When In incorporated on the Ti sublattice (In_Ti) in orthorhombic ScTiN2 (Pmmn) (1 out of 8) is calculated with TPSS, the D(E) averaged from about 0.4 eV below to about 0.4 eV above E_F is 0.274 states/eV per atom.
We ran DFT (PBEsol) on orthorhombic Fe2CoNi (Cmcm) and found that its average volume per atom is 10.9 Å³ per atom.
We ran r2SCAN+D3(BJ) on monoclinic HfSSe (Cm) and found that its average volume per atom is 23.7 Å³ per atom.
We ran DFT (PBEsol) on the (110) surface of tetragonal Zr2CN (P4/mmm) (11.5-Å-thick slab) and found that its ⟨d_NN⟩ is 2.226 Å, its geometric slab thickness excluding atomic radii is 9.293 Å and its minimum interatomic distance is 2.135 Å.
We ran DFT (PBE) on monoclinic AlFe3Co (Cm) and found that its magnetic moment per atom is 1.63 μB/atom.
We ran SevenNet-l3i5 (machine-learned potential) on orthorhombic HfTi3S4O4 (Cmmm) and found that its average volume per atom is 15.2 Å³ per atom.
When monoclinic ordered Al0.625In0.375N (Cm) is calculated with PET-OMat-S (machine-learned potential), the average volume per atom is 12.5 Å³ per atom.
We ran mBJ on As incorporated on the Se sublattice (As_Se) (site 2 of 6) in trigonal MgCd2Se3 (P3m1) (1 out of 18) (remark: doubtful) and found that its net magnetic moment of the simulation cell (spin only) is 1 μ_B and its largest on-site spin moment is 0.307 μ_B.
When Ge substituting for Sb (5-fold site) in LaPd2Sb2 (P4/nmm) (25% Ge) is calculated with r2SCAN meta-GGA, the length of lattice vector a is 4.598 Å, the lattice parameter c is 10.47 Å, the average distance from the dopant site to its 5 nearest neighbors is 2.565 Å and the ΔV_atom/V_atom is -3.744 %.
When the (11-20) surface of InAlAsSb (R3m) (4.3 Å film) is calculated with PET-OMat-S (machine-learned potential), the surface energy σ is 0.33 J/m².
We ran DFT (PBE) on B incorporated on the C sublattice (B_C) in hexagonal Nb4C2PS (P-6m2) (+2.4% (0001) epitaxial strain, dopant fraction 1/8) and found that its D(E) averaged from about 0.4 eV below to about 0.4 eV above E_F is 0.385 states/eV per atom.
When Sn substituting for Sb (site 4 of 5) in In6PSb5 (Pm) (1 in 10) is calculated with DFT (PBEsol), the length of lattice vector a is 7.905 Å, the lattice constant b is 4.488 Å, the lattice parameter c is 11.15 Å, the average distance from the dopant site to its 4 nearest neighbors is 2.796 Å and the ΔV_atom/V_atom is -0.073 %.
We ran AM05 on monoclinic In5GaSb3As3 (Cm) and found that its enthalpy of formation is -0.15 eV/atom.
We ran PBE0@PBE on the (11-20) surface of trigonal ordered Cd0.5Zn0.5Se (P3m1) (4.2-Å-thick slab) and found that its calculated electronic band gap is 3.96 eV. Measurements on bulk Cd0.5Zn0.5Se (alloy, F-43m) find a band gap of 2.1 eV (experimental value quoted from Adachi's 2009 compilation).
When a neutral Cs vacancy (V_Cs) in cubic Cs2SnI6 (Fm-3m) (36-atom supercell, elemental reference states) is calculated with SevenNet-0 (machine-learned potential), the defect formation energy is 3.41 eV.
When a neutral W interstitial in NbWSSe3 (P3m1) (24-atom cell) is calculated with PBE+D3(BJ) (remark: doubtful), the D(E) averaged from about 0.4 eV below to about 0.4 eV above E_F is 0.342 states/eV per atom.
When rhombohedral Pb7S6Se (R-3m) is calculated with PET-OMat-S (machine-learned potential), the bulk modulus K is 48 GPa.
We ran PBE0@PBE on a 2D form of β-InSe (N = 2 layers) and found that its conduction band minimum below the vacuum level is 4.09 eV. In experiments on InSe (layered, R3m), the electron affinity is 4.45 eV (few layers).
When the (010) surface of monoclinic InGa3As3Sb (Cm) (6.3-Å-thick slab) is calculated with WC, the ionization potential is 4.93 eV.
We ran r2SCAN meta-GGA on the (010) surface of ferroelectric orthorhombic HfO2 (15.0-Å-thick slab) and found that its calculated lowest direct band-gap energy E_dir is 4.187 eV. In the lab, bulk HfO2 (monoclinic, P21/c) shows a smallest direct gap of 5.61 eV (powder, 300 K, diffuse reflectance).
When Mo3CP2 (R32) is calculated with DFT (PBEsol), the length of lattice vector a is 5.404 Å, the lattice parameter c is 9.136 Å, the density ρ is 7.802 g/cm^3, the ⟨d_NN⟩ is 2.333 Å and the minimum interatomic distance is 2.312 Å.
We ran DFT (PBEsol) on Mg3NiO4 (Pm-3m) (remark: not the ground state) and found that its average volume per atom is 9.1 Å³ per atom.
When a neutral La vacancy in rhombohedral LaOF (R-3m) (24-atom cell) is calculated with r2SCAN+rVV10, the net magnetic moment of the simulation cell (spin only) is 3 μ_B and the largest on-site spin moment is 0.766 μ_B.
When a 2D form of orthorhombic ordered GeTe0.5Se0.5 (Pmc2_1) (1L nanosheet) is calculated with DFT-LDA (remark: doubtful), the electron band mass is 0.11 m_e.
We ran PBE+D3(BJ) on a neutral Hf vacancy in HfNCl (R-3m) (under +1.6% of biaxial strain in the (0001) plane (on the ordered crystal's own axes), 24-atom cell) and found that its net magnetic moment of the simulation cell (spin only) is 2 μ_B and its largest on-site spin moment is 0.416 μ_B.
When Ru substituting for Co in TiCoNiSi6 (P3m1) (1 in 4) is calculated with RPBE (remark: doubtful: it includes the strain energy of another functional's geometry), the substitution energy is 0.69 eV.
We ran HSE06@PBE on a sheet of In4TeSeS2 (Cm) (3 layers) (remark: doubtful) and found that its conduction band minimum below the vacuum level is 4.15 eV.
We ran DFT-LDA on a neutral Se-on-S antisite (Se_S) (site 1 of 4) in trigonal Sn2S2SeTe (P3m1) (36-atom supercell, elemental reference states) (remark: doubtful: it includes the strain energy of another functional's geometry) and found that its defect formation energy is 0.18 eV.
When the (10-10) surface of trigonal TaMoN2 (P-3m1) (9.9-Å-thick slab) is calculated with DFT (PBE), the D(E) averaged from about 0.2 eV below to about 0.2 eV above E_F is 0.404 states/eV per atom.
We ran DFT (PBE) on a neutral N vacancy (V_N) (next to 1 Hf, 3 Ti and 2 Zr) in tetragonal HfZrTi2N4 (I-4m2) (32-site supercell) and found that its D(E) averaged from about 0.4 eV below to about 0.4 eV above E_F is 0.422 states/eV per atom.
When Ba incorporated on the Rb sublattice (Ba_Rb) (next to 4 As, 4 Ca, 4 Rb and 2 Sb) in tetragonal Rb2Ca2AsSb (P4mm) (12.5% Ba doping, +1.5% biaxial strain in the (001) plane) is calculated with DFT (PBEsol), the length of lattice vector a is 5.292 Å, the lattice parameter c is 8.053 Å, the average distance from the dopant site to its 14 nearest neighbors is 4.028 Å and the ΔV_atom/V_atom is 0.032 %.
We ran PET-MAD-S 1.6 (machine-learned potential) on the (11-20) surface of trigonal Ga2AlAs2Sb (P3m1) (8.4-Å-thick slab) and found that its surface energy σ is 0.64 J/m².